First-principles data

1. NaCl-type CuO, at 4 GPa: PBE (remark: without LO-TO splitting) highest optical phonon frequency at Γ 367 cm⁻¹ [lab value: CuO (monoclinic tenorite, C2/c) at ambient pressure: highest zone-centre phonon = 633.5 cm⁻¹ (powder, in situ Raman)]
2. ScGaAl₂N₄ (Cm), -3% uniaxial strain along [010]: PET-MAD-S 1.6 (machine-learned potential) average volume per atom 11 Å³/atom
3. Sn₅SeTe₄ (I4/mmm): PBEsol density 6.514 g cm⁻³, mean nearest-neighbor separation 3.068 Å, unit cell dimension a 4.403 Å, lattice parameter c 31.11 Å, avg. NN distance at the Sn site (6 neighbors) 3.114 Å
4. Ba₂Cu₂PSb (P-6m2), +1% biaxial strain in the (0001) plane: PBEsol out-of-plane strain ε_⊥ for the (0001) orientation -0.918 %
5. ZnSnN₂ (Ima2): PET-OMat-S+D3(BJ) (machine-learned potential) average volume per atom 14 Å³/atom
6. Hf2SnS5Se, sheet: SCAN electron affinity χ 5.5 eV
7. TaTiO₄ (Cmmm): r²SCAN magnetic moment 0.1 μB per atom
8. SiSn (P63/mmc): PET-OMAD-S (machine-learned potential) average volume per atom 22 Å³/atom
9. In₅PSb₄ (R3m), -0.75% uniaxial strain along [0001]: PBE elastic strain energy 0.413 meV atom⁻¹, uniaxial stress σ (positive in tension) -0.505 GPa
10. FeCo₂Cu (P4/mmm): PBEsol N(E) within ~0.2 eV of E_F 0.720 states/eV per atom, Fermi-surface average of v_F 3.412 10⁵ m/s, degree of spin polarisation around E_F -50.02 %, largest on-site spin moment 2.630 μB
11. MgPb (Pmma), +3% biaxial strain in the (001) plane: EAM (force field) (remark: doubtful: it relaxed to a cell whose proportions differ from the given one's by over 8%) lowest ω_opt(Γ) (< 0 if imaginary) 36.68 cm⁻¹
12. PdAu₄Cu₃Sn₄ (C2/m): r²SCAN shortest Cu nearest-neighbour distance 2.653 Å, longest Cu–neighbour distance in the first coordination sphere 2.922 Å
13. MoWS₂Se₂ (P-6m2): r²SCAN+rVV10 hole conductivity effective mass (directional harmonic mean) 0.719 m0
14. ReHfTe4 (P3m1): LDA N(E) within ~0.2 eV of E_F 0.727 states/eV per atom, degree of spin polarisation around E_F 27.96 %, largest on-site spin moment 0.645 μB
15. 4H-Si (P6₃/mmc): GW (G₀W₀@PBE) theoretical E_gap 1.1 eV [lab value: Si (phase not stated): band gap = 1.12 eV (near room temperature)]
16. LiAgTe (P4/nmm): MACE-MPA-0 (machine-learned potential) bulk elastic modulus 43 GPa
17. anatase (TiO₂), +2% biaxial strain in the (001) plane, other dimensions held: PET-OMat-S (machine-learned potential) lowest ω_opt(Γ) (< 0 if imaginary) -54.61 cm⁻¹
18. InGa (Aem2), +1.2% uniaxial strain along [001]: PBE N(E) within ~0.2 eV of E_F 0.250 states/eV per atom, elastic strain energy 0.418 meV atom⁻¹, uniaxial stress σ (positive in tension) 0.553 GPa
19. Ba₂ZrPbO₆ (P4/mmm), on the lattice of Ba2ZrTiO6: PBEsol (remark: doubtful) hole conductivity effective mass (directional harmonic mean) 0.788 m0
20. GeSi₃O₈ (C2/m), +1% biaxial strain in the (100) plane: PBEsol unit cell dimension a 8.407 Å, lattice parameter b 5.529 Å, lattice parameter c 4.298 Å, density 4.736 g cm⁻³, mean nearest-neighbor separation 1.790 Å, shortest O nearest-neighbour distance 1.773 Å
21. Ni₂NCl (P-4m2): PBEsol density 5.573 g cm⁻³, mean nearest-neighbor separation 1.959 Å, unit cell dimension a 2.925 Å, lattice parameter c 5.812 Å, avg. NN distance at the Ni site (2 neighbors) 1.844 Å
22. ScAl3N4 (Cm): PBEsol average volume per atom 11 Å³/atom
23. Hf₄CN₃ (Pm-3m), at 7.5 GPa: PBEsol (remark: doubtful) Θ_D (elastic) 553.6 K
24. Mg4ZnO5 (R-3m): SevenNet-0 (machine-learned potential) (remark: without LO-TO splitting) highest optical phonon frequency at Γ 590 cm⁻¹
25. HfZrO4 (Pc), +2% biaxial strain in the (100) plane, other dimensions held: PBEsol effective mass of electrons 1.37 m0
26. TiSn2S4Se2 (P3m1): rev-vdW-DF2 average volume per atom 23 Å³/atom
27. Ta₃Nb₂VN₆ (P3), +1.2% biaxial strain in the (0001) plane: r²SCAN+SOC N(E) within ~0.4 eV of E_F 0.141 states/eV per atom
28. VNbO₄ (Cmmm), -0.5% biaxial strain in the (100) plane: PBE magnetic moment 0.3 μB per atom
29. Ba₂CaB₂O₆ (C2/m), -3% biaxial strain in the (001) plane, other dimensions held: PBEsol mean nearest-neighbor separation 1.693 Å, shortest O nearest-neighbour distance 1.375 Å, longest O–neighbour distance in the first coordination sphere 1.382 Å
30. InAs (P6₃mc), on the lattice of InSb: vdW-DF-C09 bulk elastic modulus 17 GPa [lab value: unstrained InAs (zincblende, F-43m): bulk modulus = 60 GPa]
31. TiTa (I41/amd): LDA N(E) within ~0.2 eV of E_F 1.723 states/eV per atom
32. InAlN₂ (P3m1): PBE unit cell dimension a 3.340 Å, lattice parameter c 16.44 Å, density 5.327 g cm⁻³, mean nearest-neighbor separation 1.980 Å